Simulation summary

According to optPBE-vdW, CdMgGe2P4 (space group I-4) has a volume per atom of 23 Å³/atom.
According to PET-OMat-S (machine-learned potential), In5GaN2Bi4 (space group C2) has a volume per atom of 28 Å³/atom.
At the DFT-r2SCAN level, Bi2O2Se (bismuth oxyselenide) (space group I4/mmm) shows a volume per atom of 19 Å³/atom. Measurements on it find a volume of 18.49 Å³/atom (diffraction).
According to DFT-PBEsol, GaInPdRu (space group Pmmm) has a volume per atom of 15 Å³/atom.
According to DFT-r2SCAN, Zr3CuN (space group Pmmm) has a volume per atom of 17 Å³/atom.
At the DFT-PBEsol level, SnHf3O8 (space group C2/m) shows a volume per atom of 12 Å³/atom.
At the DFT-HSE06 level, Pt2NbCd (space group P4/mmm) shows a volume per atom of 17 Å³/atom.
At the PET-OMAD-S (machine-learned potential) level, Ga4NP2As (space group Amm2) shows a volume per atom of 18 Å³/atom.
According to DFT-r2SCAN, Cu2AgPS4 (space group I-42m) has a volume per atom of 18 Å³/atom.
At the PET-OMAD-S (machine-learned potential) level, AlGe (space group Cmc21) shows a volume per atom of 21 Å³/atom.
According to r²SCAN50+SOC, Cd2Si2Bi3Sb (space group C2) has a volume per atom of 31 Å³/atom.
At the mBEEF level, rhombohedral Ir3Te8 shows a volume per atom of 24 Å³/atom.